Compound	Symmetry	System	Functional	Remark	Result	experiment
ClHLi<sub>2</sub>	No. 166	under biaxial strain of +1% in the (0001) plane	WC	-	lowest optical-branch frequency at the BZ center (negative for an imaginary mode) 219.7 1/cm	-
Zn2Al2S2Se3	P-3m1	-	AK13	-	harmonic mean of the directional hole effective masses 0.622 m₀	-
Co<sub>2</sub>NiTa	No. 119	+3% shear deformation between [100] and [001]	HISS	-	computed VBM–CBM gap 0.00 eV	-
Al<sub>6</sub>AsN<sub>2</sub>P<sub>3</sub>	No. 156	at 4 GPa	HSE	-	computed VBM–CBM gap 0.23 eV	-
InMnRh<sub>2</sub>	No. 123	-	vdW-DF2	-	volume 16.8 Å³ per atom	-
Al<sub>10</sub>Co<sub>3</sub>NiTi<sub>2</sub>	No. 38	+0.8% [010] uniaxial strain	r²SCAN	-	maximum distance from Al to its first-shell neighbors 2.984 Å; ⟨ε<sub>⊥</sub>⟩ -0.166 %	-
SiSnV<sub>6</sub>	No. 200	-	GGA-PBEsol	-	volume 13.6 Å³ per atom	-
GeSi13	Cm	+0.8% uniaxial strain along [010]	Tersoff (force field)	-	elastic strain energy 0.556 meV/atom; tension-positive uniaxial stress 1.109 GPa	-
Ag<sub>2</sub>Ga<sub>2</sub>S<sub>5</sub>Zn	No. 8	under biaxial strain of -1.5% in the (001) plane	HSE	-	computed VBM–CBM gap 1.74 eV	-
CaCdSe<sub>3</sub>Zn	No. 44	-	GGA-PBEsol	-	electron band mass 0.15 m₀	-
zirconium triselenide	No. 11	under biaxial strain of +1% in the (001) plane	GFN1-xTB (tight binding)	-	volume 22.2 Å³ per atom	unstrained ZrSe3 (P21/m): volume 23.74 Å³/atom (diffraction)
Al<sub>2</sub>As<sub>7</sub>Ga<sub>4</sub>In	No. 160	-	r²SCAN	-	volume 23.6 Å³ per atom	-
Al<sub>4</sub>CoPtRh<sub>2</sub>	No. 166	-	GGA-PBEsol	-	ΔE<sub>f</sub> -0.90 eV per atom	-
As<sub>3</sub>ScSe<sub>4</sub>Te<sub>2</sub>	No. 8	-	HSE06+D3(BJ)	-	computed VBM–CBM gap 0.96 eV	-
MgPb<sub>2</sub>S<sub>5</sub>Sn<sub>2</sub>	No. 160	-	r²SCAN	doubtful: the gap is so narrow that the bands may be crossed or inverted	computed E<sub>g</sub> (direct) 0.434 eV	-
Co2CuAl4	R-3m	-	r²SCAN	-	volumetric mass density 5.312 g/cm3; average nearest-neighbor distance ⟨d<sub>NN</sub>⟩ 2.403 Å; a 4.048 Å; lattice parameter c 19.12 Å; average distance from the Co site to its 11 nearest neighbors 2.543 Å	-
wurtzite indium(III) antimonide	-	+2.4% strain along [0001], no Poisson relaxation	HSE12s	doubtful: the k-mesh, or the interpolation on it, may be too coarse	elastic strain energy 6.558 meV/atom; tension-positive uniaxial stress 2.531 GPa	-
Al<sub>4</sub>GaSb<sub>5</sub>	No. 119	-	GGA-PBEsol	-	volume 29.2 Å³ per atom	-
M'-LuTaO4	P2/c	-	PET-MAD-S 1.6+D3(BJ) (machine-learned potential)	-	volume 11.7 Å³ per atom	volume 11.92 Å³/atom (diffraction)
Al<sub>2</sub>LaPt<sub>2</sub>	No. 129	-	GGA-PBEsol	-	ΔE<sub>f</sub> -1.09 eV per atom	-
Br<sub>2</sub>Cl<sub>4</sub>CsRb	No. 166	-	r²SCAN	-	bulk elastic modulus 14 GPa	-
GePb<sub>2</sub>SSn<sub>2</sub>Te<sub>4</sub>	No. 44	under biaxial strain of +1% in the (001) plane	GGA-PBEsol	-	volume 30.6 Å³ per atom	-
MgTiGa2	P4/mmm	-	HSE	-	bulk elastic modulus 94 GPa	-
MnFe14Si	Cmmm	+0.75% uniaxial strain along [100]	PET-OMat-S (machine-learned potential)	-	volume 11.3 Å³ per atom	-